Calculated properties

Pt₂Al₃ (P3̄m1), As_{Pt}, substitution level 1/18 / HSE06 / substitution energy 3.72 eV
delta′-dititanium nitride, Ta_{Ti}, substitution level 1/20 / GGA-PBEsol / substitution energy 0.72 eV
(100)-oriented Pt₇AlGe₂ surface (I4/mmm), slab thickness = 7.9 Å / N12 / density of states within about 0.2 eV of the Fermi level 0.562 states/eV per atom
La₄Cu₃S₄O₄ (Fmm2), neutral Va_{O} (site 2 of 2), 30 atoms/cell / GGA-PBEsol (remark: doubtful: it relaxed to a cell whose proportions differ from the given one's by over 8%) / density of states within about 0.4 eV of the Fermi level 0.011 states/eV per atom
TiTa5 (P21/m), W substituting for Ti, 1 in 4 / r²SCAN / density of states within about 0.4 eV of the Fermi level 1.303 states/eV per atom
Ti₇MoC₄ (R3m), neutral Tiᵢ, 24 atoms/cell / r²SCAN+SOC / density of states within about 0.4 eV of the Fermi level 0.578 states/eV per atom
Ga3AlN4 (Cm), (010) surface, 7.9 Å film / PBE0@PBE / calculated band gap 3.90 eV; vs lab value: Ga3AlN4 (alloy, P63mc): band gap 3.95 eV (film, 106 nm, 300 K, spectroscopic ellipsometry)
Mg₃ZrPt₂ (Pmc2₁) / v2-sregTM / density of states within about 0.4 eV of the Fermi level 0.517 states/eV per atom
yttrium orthoaluminate (YAlO₃), thin film exposing the (010) face, approximately 11 Å thick, indexed in the ordered unit cell, with S on the outermost O sites / optB86b-vdW / ionization energy 6.46 eV
Bi2Te3-type diindium tritelluride (R3̄m), Sb_{Te} (6-fold site), substitution level 1/21 / HSE06+D3(BJ) / density of states within about 0.4 eV of the Fermi level 0.231 states/eV per atom
Sn₃PtS₇Te (R3m), Cr_{Pt}, substitution level 1/4 / GGA-PBEsol / net spin moment of the cell 2.022 μB / largest spin moment on one atom 2.473 μB
alpha-As2Te3 (C2/m), Au substituting for Te (site 3 of 3), 1 in 18 / HSE06 / calculated widest gap near the Fermi level 0.264 eV / calculated gap between filled and empty levels 0.000 eV; vs lab value: undoped As2Te3 (C2/m): band gap 1.0 eV (298 K)
HfMo11Ge4 (Cc), far pair / r²SCAN / density of states within about 0.4 eV of the Fermi level 0.457 states/eV per atom
ScHf3Ir12 (P4/mmm), neutral Ir vacancy (site 3 of 5), 32-atom cell / vdW-DF2 / density of states within about 0.4 eV of the Fermi level 0.837 states/eV per atom
Nb4ZnSnC2 (P-6m2), (11-20) surface, 7.9 Å film / r²SCAN / work function 3.74 eV
Li₂HgSiSe₄ (I4̄2m) / SevenNet-0 (machine-learned potential) (remark: without LO-TO splitting) / highest zone-center phonon 398 cm⁻¹
MnCo2Al (P4/mmm) / r²SCAN / density of states within about 0.4 eV of the Fermi level 0.642 states/eV per atom / spin polarisation near the Fermi level 24.47 % / largest spin moment on one atom 3.033 μB
CoIrPd₆Zn₈ (I4/mmm) / r²SCAN / density 10.76 g/cm³ / mean distance to the nearest neighbour 2.587 Å / lattice constant a 4.277 Å / lattice constant c 23.83 Å / mean distance from Ir to its 8 nearest neighbours 2.551 Å / mean distance from Co to its 8 nearest neighbours 2.551 Å
Ti₂Pt₂CoCu₃ (Pm) / HSE12s / calculated band gap 0.00 eV
LaNi₄B (P6/mmm), Ga_{B}, substitution level 1/6 / r²SCAN / density of states within about 0.4 eV of the Fermi level 0.580 states/eV per atom
NbMoSi (Pnma) / HSE06 / density of states within about 0.4 eV of the Fermi level 0.541 states/eV per atom
CaInBr₃ (Cmcm) / r²SCAN / calculated band gap 3.47 eV
Hf₃MoRu₂ (P4/mmm) / MACE-MPA-0 (machine-learned potential) / elastic constant C44 63.51 GPa / Poisson's ratio (Hill average) 0.313 / longitudinal speed of sound in a polycrystal 4.749 km/s / transverse speed of sound in a polycrystal 2.478 km/s / elastic Debye temperature 317.5 K
(110)-oriented TiNbCN surface (I4₁md), slab thickness = 7.7 Å / GGA-PBEsol / surface energy 3.26 J/m²
(101̄0)-oriented BaCrS₃ surface (P6₃/mmc), slab thickness = 11.4 Å / SevenNet-l3i5 (machine-learned potential) / surface energy 0.20 J/m²
Rh₈Pt, thin film exposing the (110) face, approx. thickness: 11 Å, orientation: {100} (parent cubic basis), substitution: Ir for outermost Rh / EV93 / work function 4.99 eV
(001)-oriented NbW surface (P4/nmm), slab thickness = 19.4 Å / r²SCAN+SOC / surface energy 3.02 J/m²
Ca₂Mg₃In₂ (P1̄) / GGA-PBEsol / density of states within about 0.4 eV of the Fermi level 0.554 states/eV per atom
Fe₅CoNi₄ (P4/m) / r²SCAN / lattice constant a 5.744 Å / lattice constant c 3.412 Å / density 8.451 g/cm³ / mean distance to the nearest neighbour 2.473 Å / shortest distance between two atoms 2.469 Å
Tl2ReCl2Br4 (C2/m), (110) surface, 23.0 Å film / HISS (remark: not the ground state) / ionization energy 7.22 eV
Au₂Zn₃ (Fdd2) / PET-MAD-S 1.6 (machine-learned potential) / formation energy -0.19 eV per atom
AgCu₃ (P4/mmm), Zn_{Ag}, dopant: Zn, 12.5% / r²SCAN / lattice constant a 2.755 Å / lattice constant c 13.51 Å / mean distance from the doped site to its 12 nearest neighbours 2.659 Å / change in volume per atom -0.913 %